| Compound | Symmetry | Functional | Remark | Theoretical band gap [eV] | measured |
|---|---|---|---|---|---|
| GaIn$_{31}$N$_{32}$ | Pm-3m | r²SCANh | - | 1.09 | - |
| PbSrCl$_{2}$F$_{2}$ | P4mm | HSEsol | - | 5.08 | - |
| Cd$_{16}$Hg$_{15}$PbO$_{32}$ | C2/m | r²SCANh | - | 1.55 | - |
| Pa$_{2}$Pr$_{2}$O$_{7}$ | Fd-3m | HSE06 | 4f levels left out | 1.03 | - |
| FeNbSb half-Heusler | - | r²SCAN | - | 0.74 | band gap = 0.51 eV (at an unstated temperature, from high-temperature transport measurements) |
| AlIn$_{2}$Zr$_{3}$ | P4/mmm | r²SCAN+rVV10 | - | 0.00 | - |
| Sn$_{3}$FeGe$_{8}$Te$_{12}$ | P1 | r²SCAN+rVV10 | - | 0.17 | - |
| ZrErN$_{2}$ | R-3m | r²SCAN | 4f levels left out | 0.00 | - |
| Sc$_{2}$S$_{3}$ | Fddd | HSE06 | - | 1.99 | band gap = 2.8 eV |
| pyrochlore Zr$_{2}$La$_{2}$O$_{7}$ | - | HSE06 | - | 5.65 | - |
| Cu$_{12}$Sb$_{3}$AsS$_{16}$ | Amm2 | HSE06 | - | 0.91 | - |
| MgLiN | Pnma | r²SCAN+rVV10 | - | 2.93 | MgLiN (alloy, Fm-3m): band gap = 3.2 eV (photoacoustic spectroscopy) |